Formula & Space group & System & Theory & Remark & Volume [A^3/atom] & measured \\
\hline
MgGe$_{2}$ & P6/mmm, #191 & - & PET-MAD-S 1.6 (machine-learned potential) & - & 19 & - \\
ordered Tl$_{2}$Cd$_{0.5}$Hg$_{0.5}$Se$_{2}$ & P2/m, #10 & - & r²SCAN & - & 31 & - \\
Ni4Mn3Fe & I4/mmm & - & GGA-PBEsol & - & 12 & - \\
Sc$_{4}$RuIr & I422, #97 & at 4 GPa & DFT-LDA & - & 18 & - \\
tetragonal bismuth(III) oxybromide & P4/nmm, #129 & - & rev-vdW-DF2 & - & 21 & volume 20.64 Å³/atom (diffraction) \\
hexalithium uranate (Li$_{6}$UO$_{6}$) & R-3m, #166 & +2% equibiaxial strain in (0001) & r²SCAN & - & 12 & unstrained Li6UO6 (R-3m): volume 11.35 Å³/atom (diffraction) \\
aluminium tetraoxycarbide (Al$_{4}$CO$_{4}$) & Cmc2$_{1}$, #36 & uniaxially strained by +1.5% along [001] & r²SCAN & - & 12 & unstrained Al4CO4 (Cmc21): volume 12.46 Å³/atom (diffraction) \\
Zr$_{6}$RuGa$_{2}$ & P-62m, #189 & - & SevenNet-l3i5 (machine-learned potential) & - & 21 & - \\
Cu$_{2}$CdGeS$_{2}$Te$_{2}$ & Ama2, #40 & - & MACE-MPA-0 (machine-learned potential) & - & 25 & - \\
SbBPAs & R3m, #160 & - & PET-OMAD-S (machine-learned potential) & - & 18 & - \\
Hf$_{3}$FeRh$_{2}$ & P4/mmm, #123 & +1.2% equibiaxial strain in (001) & MACE-MPA-0 (machine-learned potential) & - & 17 & - \\
ordered ScNi$_{2}$Si$_{0.5}$Ge$_{0.5}$C & Amm2, #38 & - & r²SCAN & - & 12 & - \\
orthoenstatite-type magnesium metagermanate & - & -1.5% equibiaxial strain in (001) & HSE & - & 11 & unstrained MgGeO3 (C2/c): volume 10.88 Å³/atom (293 K, diffraction) \\
Cu$_{2}$MnSiSe$_{4}$ & I-42m, #121 & - & GGA-PBEsol & - & 21 & - \\
TiMoSe2Te2 & P3m1 & +2.4% biaxial strain in the (0001) plane & rev-vdW-DF2 & - & 24 & - \\
Sc$_{6}$ZnS$_{2}$ & P-62c, #190 & - & GGA-PBEsol & - & 18 & - \\
HfMn$_{2}$Zn$_{3}$ & P4/mmm, #123 & - & MACE-MPA-0 (machine-learned potential) & - & 15 & - \\
Ta4Rh4As3P & Pm & - & GGA-PBEsol & - & 15 & - \\
Ti3FeRh2 & P4/mmm & - & MS-B86bl & - & 14 & - \\
Sr$_{2}$Zn$_{4}$Ga$_{3}$Sn & P-4m2, #115 & - & GGA-PBEsol & - & 21 & - \\
B$_{2}$Al$_{5}$P$_{7}$ & R3m, #160 & at 6 GPa & CHGNet 0.3.0 (machine-learned potential) & doubtful: it relaxed to a cell whose proportions differ from the given one's by over 8% & 17 & - \\
LuIrFeB$_{2}$ & I-4m2, #119 & - & HISS & - & 13 & - \\
ordered Ta$_{0.5}$Nb$_{0.5}$N & Imm2, #44 & +0.8% equibiaxial strain in (001) & PET-MAD-S 1.6 (machine-learned potential) & - & 11 & - \\
InGa$_{5}$BAs$_{7}$ & R3m, #160 & - & GFN1-xTB (tight binding) & - & 23 & - \\
Nb$_{3}$Ru & Cmcm, #63 & +2% equibiaxial strain in (001) & r²SCAN & - & 17 & - \\
molybdenum diphosphide (MoP$_{2}$) & Cmc2$_{1}$, #36 & uniaxially strained by +1.5% along [100] & GGA-PBEsol & - & 14 & - \\
HfCuGa2 & Cmcm & at 4 GPa & GGA-PBEsol & - & 15 & - \\
IrPd3 & Pm-3m & - & rMS-RPBEl & - & 14 & - \\
Cu$_{7}$Sn$_{3}$ & C2/m, #12 & uniaxially strained by +1.5% along [001] & GGA-PBEsol & - & 15 & - \\
SrZnBiF & P4/nmm, #129 & +1% equibiaxial strain in (001) & Hartree-Fock & - & 26 & - \\
PdHg$_{2}$ & C2/m, #12 & - & r²SCAN & - & 20 & - \\
strontium calcium orthosilicate (SrCaSiO$_{4}$) & Cmcm, #63 & - & MACE-MPA-0 (machine-learned potential) & - & 12 & SrCaSiO4 (Pna21): volume 13.21 Å³/atom (diffraction) \\